Calculated properties

| formula | space group | case | theory | remark | result | experiment |
|---|---|---|---|---|---|---|
| cadmium sulphide (CdS) | P63/mmc, No. 194 | - | GGA-PBEsol | - | mass per unit volume 6.018 g/cm3; ⟨d_NN⟩ 2.712 Å; lattice parameter a 3.806 Å; c-axis lattice parameter 6.355 Å; smallest separation between any cadmium atom and another atom 2.712 Å | CdS (hexagonal, P63mc): density = 4.8 g/cm³ |
| CaSnN2 | R-3m, No. 166 | - | PET-MAD-S 1.6 (machine-learned potential) | - | E_form 0.0 eV atom⁻¹ | - |
| Cs2GeF6 | Fm-3m | - | GGA-PBEsol | without LO-TO splitting | highest Γ-point phonon frequency 570 1/cm | highest zone-centre phonon = 614 cm⁻¹ (powder, Raman) |
| L21 TiCu2Al | - | - | DFT-LDA | - | V/N 13 A^3/atom | volume = 13.66 Å³/atom (diffraction) |
| L10 PtZn | - | - | GGA-PBE | - | N(E) within ~0.2 eV of E_F 0.228 states/eV per atom; ⟨v_F⟩ 11.07 10⁵ m/s; direction-averaged Drude plasma frequency 7.267 eV; Drude plasma frequency for light polarized in the basal plane 6.548 eV; c-axis Drude plasma frequency 8.524 eV; direction-averaged ρλ 10.91 10⁻¹⁶ Ω m² | - |
| HfZrN2 | P4/mmm, No. 123 | in the HfZrC2 lattice | GGA-PBEsol | without LO-TO splitting | highest Γ-point phonon frequency 447 1/cm | - |
| Zr3V | Fm-3m, No. 225 | - | SevenNet-0 (machine-learned potential) | - | V/N 21 A^3/atom | - |
| germanium carbide (GeC) | R-3m, No. 166 | +1.2% axial strain in the [0001] direction | PET-OMAD-S (machine-learned potential) | - | V/N 12 A^3/atom | - |
| zinc oxide (ZnO) | F-43m, No. 216 | (111) biaxial strain, ε = -2% | GGA-PBEsol | - | K_0 160 GPa | unstrained ZnO (hexagonal, P63mc): bulk modulus = 143.5 GPa (single crystal, 293 K, Reuss value from single-crystal elastic constants) |
| nickel(II) telluride (NiTe) | P63/mmc, No. 194 | in the PdTe lattice | GGA-PBEsol | - | K_0 45 GPa | unstrained NiTe (P63/mmc): bulk modulus = 103 GPa |
| 2H-tin disulfide | - | -1.5% axial strain in the [1-100] direction | PBEsol+D3 | - | calculated electronic band gap 0.8 eV | unstrained SnS2 (2H polytype, hexagonal layered, P-3m1): band gap = 2.25 eV (single crystal, 300 K, FTIR optical absorption) |
| ZrNbC2 | P-3m1, No. 164 | - | GGA-PBEsol | - | Debye temperature (elastic) 638.9 K | - |
| TiAg | P4/nmm, No. 129 | - | GGA-PBEsol | - | e-ph resistivity at room temperature (I ∥ ab) 13.57 uOhm cm; c-axis resistivity due to electron-phonon scattering at room temperature 23.06 uOhm cm; λ_e-ph 0.233; electron mean free path (EMFP) at room temperature 8.547 nm | - |
| 3R-CaGe2 | R-3m | - | PET-OMAD-S (machine-learned potential) | - | single-crystal elastic constant C44 40.80 GPa; Poisson's ratio from the Hill-averaged bulk and shear moduli 0.203; longitudinal wave velocity of the polycrystalline aggregate 4.867 km s⁻¹; transverse wave speed c_T in a polycrystalline solid 2.971 km s⁻¹; Debye temperature (elastic) 341.7 K | - |
| TiNbC | R3m, No. 160 | - | r2SCAN+SOC | - | N(E) within ~0.2 eV of E_F 0.700 states/eV per atom; ⟨v_F⟩ 3.455 10⁵ m/s | - |
| TiHfCAs | P3m1, No. 156 | - | DFT-LDA | doubtful: it includes the strain energy of another functional's geometry | E_form -0.8 eV atom⁻¹ | - |